How well do first-principles methods describe Magnéli phase V5O9?

### Volume
| source | value | notes |
|---|---|---|
| DFT (PBEsol) | 9.801 Å³/atom | calculated |
| HSEsol | 9.86 Å³/atom | calculated |
| r2SCAN+rVV10 | 9.89 Å³/atom | calculated |
| DFT (PBE) | 10.17 Å³/atom | calculated |
| vdW-DF-cx | 9.87 Å³/atom | calculated |
| r2SCAN+U | 10.13 Å³/atom | calculated |
| r2SCAN0 | 10.02 Å³/atom | calculated |
| r2SCAN+D3 | 9.88 Å³/atom | calculated |
| r2SCAN meta-GGA | 9.97 Å³/atom | calculated |
| vdW-DF3-opt2 | 9.94 Å³/atom | calculated |
| HSE06 hybrid DFT | 10.12 Å³/atom | calculated |
| DFT-LDA | 9.25 Å³/atom | calculated |
| PBE0 | 10.12 Å³/atom | calculated |
| vdW-DF2 | 10.68 Å³/atom | calculated |
| expt. | 9.99 Å³/atom | diffraction |
| expt. | 10.09 Å³/atom | diffraction |
| expt. | 10.00 Å³/atom | diffraction |